With WC, we obtain for the Mn-Fe-Pd-Ni compound MnFePd3Ni3 (Pmmm, #47) (at 4.5 GPa) a DOS near EF (about ±0.2 eV) of 0.658 states/eV per atom, a DOS spin polarization near EF of -40.00 % and a maximum site-projected spin moment of 3.778 μ_B.

Calculations on the Rh-Cu compound RhCu2 (I4/mmm, #139) with PBEsol yield a DOS near EF (about ±0.2 eV) of 1.024 states/eV per atom and an average Fermi velocity of 3.248 10⁵ m/s.

With PBEsol, we obtain for InBSb2 (R3m) a DOS near EF (about ±0.2 eV) of 0.221 states/eV per atom and an average Fermi velocity of 4.692 10⁵ m/s.

Calculations on HgSnAsBi (R3m, #160) with LDA yield a DOS near EF (about ±0.2 eV) of 0.382 states/eV per atom and an average Fermi velocity of 4.868 10⁵ m/s.

As measured, Al (Fm-3m) has a shear modulus of 26 GPa (typical value) and a Young's modulus of 69 GPa (293 K). Calculations on hcp aluminum (P63/mmc, #194) with r2SCAN+D3(BJ) yield a DOS near EF (about ±0.2 eV) of 0.377 states/eV per atom, an average Fermi velocity of 15.20 10⁵ m/s, a VRH shear modulus G of 33.54 GPa, a VRH-averaged elastic modulus E of 89.82 GPa, a C11 of 152.0 GPa and a C12 of 69.41 GPa.

Calculations on YVO2Se2 (P-4m2, #115) (at 3 GPa) with PBE yield a DOS near EF (about ±0.2 eV) of 0.678 states/eV per atom.

With LDA, we obtain for vanadium tantalum oxide (VTaO4) (Cmmm, #65) (-0.5% biaxial strain in the (100) plane) a DOS near EF (about ±0.2 eV) of 0.587 states/eV per atom, a DOS spin polarization near EF of 89.45 % and a maximum site-projected spin moment of 1.683 μ_B.

With TPSS, we obtain for cobalt vanadium selenide (CoVSe4) (Cmmm, #65) (on the lattice of CoVS4) a DOS near EF (about ±0.2 eV) of 0.524 states/eV per atom.

With vdW-DF-cx, we obtain for HSbTe3 (R-3, #148) (on the lattice of HAsTe3) a DOS near EF (about ±0.2 eV) of 0.447 states/eV per atom.

Calculations on PbHgSeTe (R3m, #160) with PBEsol yield a DOS near EF (about ±0.2 eV) of 0.287 states/eV per atom and an average Fermi velocity of 6.182 10⁵ m/s.

With PBE, we obtain for lead cadmium telluride (PbCdTe2) (R-3m, #166) (+2.4% uniaxial strain along [0001]) a DOS near EF (about ±0.2 eV) of 0.088 states/eV per atom.

With vdW-DF-C09, we obtain for B2 WMo a DOS near EF (about ±0.2 eV) of 0.514 states/eV per atom, an average Fermi velocity of 6.444 10⁵ m/s, a VRH shear modulus G of 145.9 GPa, a VRH-averaged elastic modulus E of 378.0 GPa, a C11 of 531.6 GPa and a C12 of 196.8 GPa.

With PBE+SOC, we obtain for CuSe (P4/nmm) a DOS near EF (about ±0.2 eV) of 0.682 states/eV per atom.

Calculations on η2-AlCu (+1% biaxial strain in the (001) plane) with r2SCAN yield a DOS near EF (about ±0.2 eV) of 0.192 states/eV per atom, a strain energy per atom of 1.814 meV atom⁻¹ and a ⟨σ∥⟩ (tension positive) of 2.274 GPa.

Calculations on δ2-molybdenum mononitride (-2.4% uniaxial strain along [0001]) with PBEsol yield a DOS near EF (about ±0.2 eV) of 0.437 states/eV per atom, an average Fermi velocity of 7.129 10⁵ m/s, a strain energy per atom of 12.61 meV atom⁻¹ and a uniaxial stress σ (positive in tension) of -17.40 GPa.

Calculations on indium gallium germanide (InGaGe) (P63/mmc, #194) with PBEsol (remark: doubtful) yield a DOS near EF (about ±0.2 eV) of 0.445 states/eV per atom.

Calculations on the Cu-Ru-Co-Ni compound CuRuCoNi (F-43m, #216) with PBEsol (remark: doubtful) yield a DOS near EF (about ±0.2 eV) of 1.293 states/eV per atom and a DOS spin polarization near EF of -39.24 %.

With PBE+D3(BJ), we obtain for Au4CuIn2Sn (Pmm2) (at 12 GPa) a DOS near EF (about ±0.2 eV) of 0.319 states/eV per atom.

With r2SCAN, we obtain for CoNiSi2 (Pmn21) (+1% biaxial strain in the (001) plane) a DOS near EF (about ±0.2 eV) of 0.311 states/eV per atom.

With r2SCAN, we obtain for the Ag-Al compound Ag3Al5 (P4/mmm, #123) (+3% biaxial strain in the (001) plane, other dimensions held) a DOS near EF (about ±0.2 eV) of 0.329 states/eV per atom and a ⟨σ∥⟩ (tension positive) of 6.019 GPa.

Calculations on barium zirconium indium silicide (BaZrInSi2) (Cmmm, #65) with PBE yield a DOS near EF (about ±0.2 eV) of 0.405 states/eV per atom.

Measurements on MnAu2 (I4/mmm) find an ordered moment of 3.6 μB (powder, for Mn, 0 K, neutron diffraction). Calculations on the Mn-Au compound MnAu2 (I4/mmm, #139) with LDA yield a DOS near EF (about ±0.2 eV) of 0.350 states/eV per atom, an average Fermi velocity of 7.438 10⁵ m/s, a DOS spin polarization near EF of -7.56 % and a maximum site-projected spin moment of 3.823 μ_B.

With LDA, we obtain for tantalum niobium nitride (TaNb3N4) (P-6m2, #187) (+1.5% biaxial strain in the (10-10) plane, other dimensions held) a DOS near EF (about ±0.2 eV) of 0.199 states/eV per atom, a strain energy per atom of 12.14 meV atom⁻¹ and a ⟨σ∥⟩ (tension positive) of 12.12 GPa.

Calculations on MnRh3B2C2 (P-6m2, #187) (-2.4% uniaxial strain along [0001]) with r2SCAN yield a DOS near EF (about ±0.2 eV) of 0.256 states/eV per atom.